DFT results

PBEsol gives ordered Ba₀.₅Ca₀.₅FCl in P4mm (+1.6% uniaxial strain along [001]) a calculated lowest direct bandgap of 4.850 eV.

PBE predicts that ordered In₀.₅Al₀.₅P₀.₅Sb₀.₅ in Pmm2 (+1% biaxial strain in the (001) plane) has a strain energy of 1.268 meV atom⁻¹ and an average in-plane stress (tensile positive) of 0.818 GPa.

When MnB2 (P6/mmm) is measured, the volume is 7.93 Å³/atom (diffraction). MACE-MPA-0 (machine-learned potential) gives manganese diboride in P6/mmm (remark: not the ground state) an atomic volume of 7.1 A^3/atom.

r²SCAN gives β-cobalt aluminide (on the lattice of CoFe) a density of electronic states g(E) within roughly 0.2 eV on either side of the Fermi level of 0.403 states/eV per atom, an avg. Fermi velocity vF of 3.430 10⁵ m/s, a spin polarization ratio near the Fermi energy of 60.13 % and a highest spin moment of any atom of 0.166 μ_B.

PBEsol gives potassium dichloroargentate in P3̄m1 (on the lattice of RbAgCl2) a calculated band gap of 2.38 eV.

optB88-vdW predicts that Rb₃Cl₂I in P6̄m2 has an atomic volume of 39.1 A^3/atom.

PBE+D4 gives ordered In₀.₂₅Al₀.₇₅N in P3m1 (at 8 GPa) an electron effective mass of 0.29 m0.

r²SCAN predicts that ordered PdNiGe₀.₅Si₁.₅ in Pm has an atomic volume of 13.8 A^3/atom.

PBE gives Co2Si-type dinickel germanide (-1.5% biaxial strain in the (001) plane) a longest Ni bond length in the first coordination shell of 2.777 angstrom and a relative change in the (001) interplanar spacing of 1.605 %.

optB86b-vdW gives KLaSn₂O₆ in P4/mmm (+4.5% shear strain between [110] and [001]) a calculated band gap of 1.60 eV.

HSE06@PBE predicts that SnMoS₄ in P6̄m2 (+4.5% uniaxial strain along [0001]) has a calculated lowest direct bandgap of 1.540 eV.

Experimentally, KTa0.5Nb0.5O3 (alloy) has a band gap of 3.6 eV. PBE0@PBE gives ordered KTa₀.₅Nb₀.₅O₃ in Fm3̄m a calculated band gap of 4.34 eV.

PBEsol predicts that TiW in Pm3̄m (+0.5% biaxial strain in the (001) plane) has a density ρ of 12.38 g/cc, a mean nearest-neighbour distance of 2.723 angstrom, a shortest W nearest-neighbour distance of 2.723 angstrom, a longest W bond length in the first coordination shell of 2.723 angstrom and a relative change in the (001) interplanar spacing of -0.633 %.

SevenNet-l3i5 (machine-learned potential) predicts that ordered W₀.₅Mo₀.₅C in Pmm2 has an E_form of -0.20 eV/atom.

PBEsol gives ScYN₂ in P4/mmm a G_Hill of 141.1 GPa, a VRH Young's modulus of 338.0 GPa, a second-order elastic constant C11 of 372.5 GPa, a second-order elastic constant C12 of 93.80 GPa, a second-order elastic constant C13 of 90.99 GPa and a second-order elastic constant C33 of 380.7 GPa.

LDA gives Na₂PtH₄ in I4/mmm a hole effective mass (harmonic mean over directions) of 1.885 m0.